Within GGA-PBEsol, the (100) surface plane of Mg2In5Bi in No. 55 (film 6.8 angstroms in thickness) is found to have a density of states within about 0.2 eV of the Fermi level of 0.432 states/eV per atom.
The (100) surface plane of Pt5Zn2Al in No. 55 (film 8.1 angstroms in thickness) was studied in r2SCAN+SOC (remark: doubtful: it includes the strain energy of another functional's geometry), where its surface energy equals 1.95 J/m².
Within GGA-PBEsol, the (110) surface of Cs2Rh2NiS4 in Fmmm (10.1 Å film) is found to have an ionization energy of 3.70 eV.
Within WC, SrSiSO2 in P4/mmm (remark: doubtful: it includes the strain energy of another functional's geometry) is found to have an energy of mixing from SrSiO3 and SrSiS3 in the Pm-3m structure of 346.5 meV/atom.
NbW3Al2N6 in No. 146 was studied in LDA, where its density of states within about 0.4 eV of the Fermi level equals 0.413 states/eV per atom.
Within r2SCAN+SOC, the (101) surface plane of Ta5Rh4Pd in No. 123 (film 11.2 angstroms in thickness) is found to have a work function of 4.11 eV.
Within vdW-DF-cx, a neutral Te-on-Se antisite (site 2 of 3) in Hf4S3Se3Te2 in P1 (24-atom cell) is found to have a density of states within about 0.4 eV of the Fermi level of 0.208 states/eV per atom.
Cr substituting for Sn in 2H-SnS2 in P-3m1 (1 in 9) was studied in HISS, where its calculated widest gap near the Fermi level equals 1.725 eV, its calculated gap between filled and empty levels equals 0.199 eV and its largest spin moment on one atom equals 3.071 μB. In the lab, undoped SnS2 (P-3m1) shows a band gap of 2.28 eV (single crystal, XPS and inverse photoemission).